Crystal & Space group & Functional & Remark & ΔEf [eV/atom] & expt. \\
\hline
NbMoRu6 & P4/mmm & PW91 & - & -0.1 & - \\
MoGa2B2 & Imm2, no. 44 & PET-MAD-S 1.6 (machine-learned potential) & - & 0.2 & - \\
Nd6Co6As17 & I-43m & DFT-PBE & - & -0.6 & - \\
WRuAgAl & F-43m, no. 216 & DFT-PBEsol & doubtful: it includes the strain energy of another functional's geometry & 0.2 & - \\
NbSeTe & P-3m1, no. 164 & PBE+D3(BJ) & - & -0.6 & - \\
InAlBN3 & P3m1, no. 156 & MACE-MPA-0 (machine-learned potential) & - & -0.4 & - \\
WS3 & P6/mmm, no. 191 & SCAN & doubtful: it includes the strain energy of another functional's geometry & 0.0 & - \\
beta-Si3N4 & - & PBE+D3(BJ) & doubtful: it includes the strain energy of another functional's geometry & -1.2 & formation enthalpy = -828 kJ/mol (powder, 298.15 K, fluorine combustion calorimetry) \\
SnMoSe2Te2 & P-6m2 & rev-vdW-DF2 & - & -0.2 & - \\
HfVRe & Imma, no. 74 & PET-OMAD-S (machine-learned potential) & - & -0.3 & - \\
FeTaTe4 & P2/m, no. 10 & DFT (LDA) & doubtful: it includes the strain energy of another functional's geometry & -0.1 & - \\
BaSnO2 & R3m, no. 160 & MACE-MPA-0 (machine-learned potential) & - & -1.9 & - \\
Cu2NBr & C2, no. 5 & r²SCAN+D3(BJ) & doubtful: it includes the strain energy of another functional's geometry & 0.4 & - \\
ScInAlN3 & Imm2, no. 44 & DFT-PBE & - & -0.8 & - \\
ScSr2VO6 & P4/mmm & DFT-PBE & - & -2.9 & - \\
W3MoO12 & Cmmm & DFT-PBE & - & -2.1 & - \\